Calculated properties

HSE06 gives ordered K$_{0.5}$Na$_{0.5}$MgCl$_{3}$ (space group R3) a calculated lowest direct bandgap of 6.32 eV. HSE06 predicts that Y$_{2}$O$_{2}$(SeO$_{3}$) (space group Pnma) has a calculated lowest direct bandgap of 5.51 eV. r²SCAN predicts that ordered Mg$_{0.25}$Hg$_{0.5}$Cd$_{0.25}$S (space group P-4m2) has a calculated lowest direct bandgap of 0.65 eV. HSE06 gives BaIn$_{2}$Te$_{4}$ (space group P4/nbm) a calculated lowest direct bandgap of 1.55 eV. r²SCAN gives YAgS$_{2}$ (space group Pm) a calculated lowest direct bandgap of 1.21 eV. HSE06 gives ZnBeTe$_{2}$ (space group I-42d) a calculated lowest direct bandgap of 2.84 eV, a ρ of 5.38 g/cm3 and an energy above the convex hull of competing phases of 11 meV atom⁻¹. HSE06 gives tetragonal lead bismuth niobate a calculated lowest direct bandgap of 3.42 eV. HSE06 predicts that NaSrAlTeO6 (space group F-43m) has a calculated lowest direct bandgap of 3.20 eV. HSE06 gives NaLiAgTaS$_{4}$ (space group I222) a calculated lowest direct bandgap of 2.70 eV. HSE06 gives NbRuBi (space group F-43m) a calculated lowest direct bandgap of 2.19 eV. HSE06 predicts that Ba$_{2}$OTe (space group P4/nmm) has a calculated lowest direct bandgap of 2.61 eV. Experiment gives it an optical gap of 3.0 eV (approximate value). r2SCAN+rVV10 predicts that NaCaScBr$_{6}$ (space group Cc) has a calculated lowest direct bandgap of 3.59 eV. HSE06 gives LiBaSb (space group P63/mmc) a calculated lowest direct bandgap of 1.45 eV. HSE06 predicts that BiICl2 (space group P-1) has a calculated lowest direct bandgap of 3.60 eV. HSE06 gives HgSb$_{2}$O$_{6}$ (space group P-31m) a calculated lowest direct bandgap of 2.67 eV. HSE06 predicts that 3C-gallium monophosphide has a calculated lowest direct bandgap of 2.87 eV. In experiments on it, the smallest direct gap is 2.89 eV (zincblende, 0 K). HSE06 predicts that Na3Cu3Se2S (space group Cmcm) has a calculated lowest direct bandgap of 1.36 eV. HSE06 gives Zr$_{6}$CI$_{12}$ (space group R-3) a calculated lowest direct bandgap of 0.71 eV. r2SCANh gives NaBa2VO5 (space group P21/m) a calculated lowest direct bandgap of 3.12 eV and a ρ of 4.79 g/cm3. HSE06 predicts that lanthanum oxide iodide (space group P4/nmm) has a calculated lowest direct bandgap of 4.59 eV. Measurements on LaOI (P4/nmm) find an optical gap of 4.82 eV (powder, diffuse reflectance edge). HSE06 predicts that Ce2Th3N6H2 (space group R-3m) has a calculated lowest direct bandgap of 2.24 eV. optB86b-vdW gives TlBiO$_{2}$Cl$_{2}$ (space group Pmma) (no spin) a calculated lowest direct bandgap of 1.18 eV. r2SCANh predicts that rock-salt manganous oxide has a calculated lowest direct bandgap of 3.37 eV and a ρ of 5.47 g/cm3. As measured, it has a density of 5.37 g/cm³ (296 K). HSE06 predicts that AgPo$_{2}$I (space group P2$_{1}$/c) has a calculated lowest direct bandgap of 1.44 eV.